First-principles data

When Cs3Bi2Br9 in P-3m1 is calculated with DFT (r2SCAN), the reciprocal of the direction-averaged inverse hole effective mass is 1.256 m_0.

When monoclinic silica (SiO2) in C2 (uniaxial strain ε = -1% along [010]) is calculated with MACE-MPA-0+D3(BJ) (machine-learned potential), the mean atomic volume is 17.1 Å^3/atom. Measurements on unstrained SiO2 (P3221) find a volume of 12.54 Å³/atom (diffraction).

We ran DFT (PBE) on tetragonal Gd2 Ge2 Mg1 in P4/mbm (uniaxial strain ε = +0.75% along [001]) and found that its average strain perpendicular to the loading direction is -0.221 %.

When perovskite rubidium manganese fluoride is calculated with DFT (PBEsol) (remark: not the ground state), the net magnetic moment μ is 1.00 Bohr magnetons per atom.

We ran DFT (r2SCAN) on Mg2SO in P4/mmm and found that its calculated density is 2.918 g/cc, its mean nearest-neighbor separation is 2.376 Å, its unit cell dimension a is 3.403 Å, its c-axis length is 4.752 Å and its mean Mg-site bond distance (CN = 6) is 2.396 Å.

We ran HSE06@PBE on trigonal ordered Ge0.25Si0.75O2 in P321 (-2% equibiaxial strain in (0001)) and found that its calculated smallest direct gap is 6.544 eV.

When trigonal magnesium silicon nitride (MgSiN2) in P3m1 (pressure: 3 GPa) is calculated with DFT (PBE), the mean atomic volume is 10.9 Å^3/atom.

We ran DFT-LDA on a free-standing 2D crystal of molybdenum ditelluride (MoTe2) (uniaxially strained by +6% along a shortest lattice vector, transverse dimensions unchanged) and found that its ΔE vs. the undeformed cell is 23.64 meV/atom and its σ2D (uniaxial, tensile positive) is 3.831 N/m.

When CsTlF3 in Pm-3m is calculated with PBE+D3(BJ), the density of electronic states g(E) within roughly 0.2 eV on either side of the Fermi level is 0.194 states/eV per atom.

When tetragonal Fe1 La2 O6 Ti1 in P4/mmm is calculated with revPBE (remark: doubtful: it includes the strain energy of another functional's geometry), the E_form is -2.71 eV/atom.

We ran DFT (PBEsol) on cubic tin diselenide (SnSe2) in Fd-3m and found that its mean atomic volume is 26.4 Å^3/atom. In the lab, SnSe2 (P-3m1) shows a volume of 25.74 Å³/atom (diffraction).

When KBa2Ta3O9 in P-3m1 is calculated with MACE-MPA-0 (machine-learned potential), the bulk modulus B0 is 167 GPa.

When trigonal Hf1 S1 Se1 in P3m1 (P3m1 configuration, 38% heteroatomic pairs) is calculated with PBE+D3(BJ), the mean atomic volume is 22.9 Å^3/atom.

We ran WC on Al2PAs in R3m and found that its calculated smallest direct gap is 2.126 eV.

We ran DFT-LDA on rhombohedral Bi2 In1 O6 Sc1 in R3 and found that its reciprocal of the direction-averaged inverse hole effective mass is 3.621 m_0.

When Si2O3H2 in R-3 is calculated with PBE0@PBE, the calculated smallest direct gap is 9.046 eV.

We ran DFT-LDA on L12 trinickel silicide and found that its elastic tensor component C44 is 153.2 GPa, its Poisson's ratio (Hill) is 0.296, its isotropic aggregate VP is 7.157 km s⁻¹, its isotropic aggregate VS is 3.850 km s⁻¹ and its θD^el is 592.7 K.

We ran DFT (PBE) on In2GeSiO7 in Cm and found that its conduction-band effective mass is 0.29 m_0.

When rhombohedral Ge3 O12 Pb3 W1 in R3 is calculated with PET-OMat-S (machine-learned potential), the bulk modulus B0 is 27 GPa.

When orthorhombic Hg5 S2 Se2 Te1 in Imm2 (sheared by +4.5% between the [010] and [100] axes) is calculated with DFT-LDA, the ΔE vs. the undeformed cell is 1.373 meV/atom and the shearing stress is 0.357 GPa.

When monoclinic Mo1 Pt1 S4 in P2/m is calculated with rev-vdW-DF2, the min. optical phonon freq. at Γ (imag. as negative) is -78.98 cm⁻¹.

When Li16Ta2N8O in R-3 (+0.75% biaxial strain in the (0001) plane) is calculated with DFT (PBE), the out-of-plane strain normal to (0001) is -0.603 %.

We ran optB88-vdW on silicon-II and found that its calculated electronic band gap is 0.00 eV. Experimentally, Si (diamond, Fd-3m) has a band gap of 1.14 eV.

We ran DFT (PBE) on hexagonal Al3 N8 P3 in P-6 (same cell size and shape as Al3V3N8) and found that its calculated electronic band gap is 0.00 eV.

When tetragonal Al1 Cu1 La2 in P4/mmm is calculated with DFT (PBE), the unit cell dimension a is 3.668 Å, the c-axis length is 7.731 Å, the calculated density is 5.880 g/cc, the mean nearest-neighbor separation is 3.215 Å, the shortest La–neighbor distance in the first coordination shell is 3.194 Å and the d_max from La to its first coordination shell is 4.002 Å.

We ran SevenNet-l3i5 (machine-learned potential) on cubic Rh3 Ru5 in Im-3m and found that its elastic tensor component C11 is 214.7 GPa, its elastic tensor component C12 is 255.4 GPa and its elastic tensor component C44 is 145.7 GPa.

When tetragonal Te5 Tl2 in I4/m is calculated with DFT (PBE), the Hill-averaged shear modulus GH is 6.19 GPa, the Young's modulus (Voigt–Reuss–Hill average) is 15.53 GPa, the elastic tensor component C11 is 23.17 GPa, the elastic tensor component C12 is -1.72 GPa and the elastic tensor component C13 is 5.63 GPa.

We ran DFT (PBEsol) on LiInOTe in Pmm2 (-1.5% biaxial strain in the (001) plane) and found that its density of electronic states g(E) within roughly 0.2 eV on either side of the Fermi level is 0.273 states/eV per atom, its Fermi velocity averaged over the Fermi surface is 4.750 10⁵ m/s, its ΔE vs. the undeformed cell is 1.310 meV/atom and its average in-plane stress (σxx + σyy)/2 (tensile > 0) is -0.538 GPa.

When hexagonal Al3 C3 La1 in P6_3/mmc is calculated with PET-MAD-S 1.6 (machine-learned potential), the elastic tensor component C44 is 116.9 GPa, the Poisson's ratio (Hill) is 0.178, the isotropic aggregate VP is 8.037 km s⁻¹, the isotropic aggregate VS is 5.031 km s⁻¹ and the θD^el is 694.0 K.

When hexagonal Mo1 N2 Ta1 in P-6m2 (pressure: 6 GPa) is calculated with DFT-LDA, the density of electronic states g(E) within roughly 0.2 eV on either side of the Fermi level is 0.390 states/eV per atom.

When CaF2-type cobalt disilicide (sheared by +4.5% between the [001] and [110] axes) is calculated with DFT (PBE), the min. optical phonon freq. at Γ (imag. as negative) is 312.4 cm⁻¹.

We ran DFT (PBE) on B2 ScRu and found that its mean atomic volume is 16.5 Å^3/atom. In experiments on ScRu (Pm-3m), the volume is 16.43 Å³/atom (diffraction).